Simulation summary

Calculations on orthorhombic barium chloride (001) (4.7-Å-thick slab) with DFT (r2SCAN) yield a calculated VBM–CBM gap of 6.36 eV. Calculations on Cl$_3$Cs$_2$F$_3$GaTl (space group R3m) with DFT-PBE yield a formation energy per atom of -1.75 eV/atom. With optB88-vdW, we obtain for a neutral Ge monovacancy in A15 Cr$_3$Ge (supercell of 32 atoms) an average DOS within approximately ±0.4 eV of the Fermi level of 0.786 states/eV per atom. Calculations on a film with its surfaces parallel to the (110) planes of AgLi (thickness ~11 Å, Y replacing the outermost Li atoms) with DFT-PBE yield an average DOS within approximately ±0.2 eV of the Fermi level of 0.694 states/eV per atom. Calculations on the (110) surface of InN (space group F-43m) (3.5 Å film) with DFT-PBEsol yield a surface formation energy of 1.23 J/m^2. With PET-OMat-S (machine-learned potential), we obtain for Al$_3$Ni$_2$Ti (space group P$\bar{3}$m1) a formation energy per atom of -0.32 eV/atom. With PW91, we obtain for zinc blende cadmium telluride (110) (space group F$\bar{4}$3m) (7.0-Å-thick slab) a VBM depth below vacuum of 5.31 eV. Experimentally, the (110) surface of CdTe (F-43m) has an ionisation energy of 5.78 eV ((110) face). Calculations on GeSi$_4$ (space group C2/m) with rSCAN yield a calculated minimum direct band gap of 1.126 eV. With DFT-PBEsol, we obtain for Mg$_2$O$_3$Zn (space group Immm) a calculated minimum direct band gap of 3.228 eV. Calculations on a two-dimensional (2D) nanosheet of MoS$_6$W$_2$ (space group Cm) (N = 2 layers) with PBE+D3(BJ) (remark: doubtful) yield a conduction band minimum below the vacuum level of 3.93 eV. With PBEsol+D3(BJ), we obtain for HgTe$_2$Zn (11$\bar{2}$0) (space group R3m) (9.0-Å-thick slab) (remark: doubtful: it includes the strain energy of another functional's geometry) a surface formation energy of 0.49 J/m^2. Calculations on Mn substituting for Co in CoPtAl2 (space group P4/mmm) (1 in 8) with DFT-PBEsol yield a unit-cell edge length a of 2.974 Å, a c-axis length of 5.804 Å, a mean dopant-site bond length (CN = 8) of 2.479 Å and a relative change in volume per atom of -0.024 %. Calculations on CGe$_4$Si$_5$ (11$\bar{2}$0) (space group R3m) (3.8-Å-thick slab) with DFT (LDA) yield a conduction band minimum below the vacuum level of 4.56 eV. With hybrid DFT (HSE06), we obtain for a neutral O monovacancy (next to 3 Al and 1 Zn) in Al$_3$GaO$_8$Zn$_2$ (space group R$\bar{3}$m) (supercell of 28 atoms) a calculated largest energy gap near the Fermi level of 3.289 eV and a calculated energy gap between occupied and unoccupied states of 3.289 eV. With DFT-PBEsol, we obtain for FeSTe (100) (space group Pmn2$_1$) (7.2-Å-thick slab) (remark: doubtful) a nearest-neighbor distance averaged over all atoms of 2.216 Å, a z$_{max}$ − z$_{min}$ of the slab's atomic positions of 5.819 Å and a closest atom–atom distance of 2.077 Å. Calculations on a neutral S monovacancy (next to 4 Hg) in Hg$_2$S$_2$Te$_3$Zn$_3$ (space group Cm) (supercell of 30 atoms) with hybrid DFT (HSE06) (remark: doubtful) yield a total magnetization of the cell of 0.494 μ_B and a maximum site-projected spin moment of 0.105 μ_B. Calculations on Al$_2$NP (11$\bar{2}$0) (space group R3m) (7.0-Å-thick slab) with DFT-PBE yield a VBM depth below vacuum of 5.29 eV. With DFT-PBE, we obtain for GePt$_2$Si (010) (space group Pmc2$_1$) (18.3-Å-thick slab) a surface formation energy of 1.61 J/m^2. Calculations on CdS$_2$Zn (11$\bar{2}$0) (space group R3m) (7.9-Å-thick slab) with DFT (r2SCAN) yield a nearest-neighbor distance averaged over all atoms of 2.339 Å, a z$_{max}$ − z$_{min}$ of the slab's atomic positions of 6.622 Å and a closest atom–atom distance of 2.259 Å. With DFT-PBE, we obtain for the neutral H interstitial in Al$_2$As$_2$GaP (space group Pm) (supercell of 24 atoms) (remark: doubtful) a total magnetization of the cell of 0.258 μ_B and a maximum site-projected spin moment of 0.044 μ_B. With DFT-PBE, we obtain for Cl$_2$CsRb (10$\bar{1}$0) (space group P$\bar{3}$m1) (4.0-Å-thick slab) a calculated minimum direct band gap of 4.447 eV. Calculations on PdSSe (100) (space group Pca2$_1$) (5.8-Å-thick slab) with DFT (r2SCAN) (remark: doubtful: it includes the strain energy of another functional's geometry) yield a surface formation energy of 0.42 J/m^2. With MACE-MPA-0+D3(BJ) (machine-learned potential), we obtain for alpha-quartz germanium dioxide (space group P3$_2$21) a volume per atom of 13.8 Å3/atom. In the lab, GeO2 (P3221) shows a volume of 13.54 Å³/atom (298 K, diffraction). With DFT-PBE, we obtain for O$_2$Rb$_2$Sn (100) (space group P2$_1$2$_1$2$_1$) (5.9-Å-thick slab) a nearest-neighbor distance averaged over all atoms of 2.359 Å, a z$_{max}$ − z$_{min}$ of the slab's atomic positions of 3.192 Å and a closest atom–atom distance of 2.024 Å.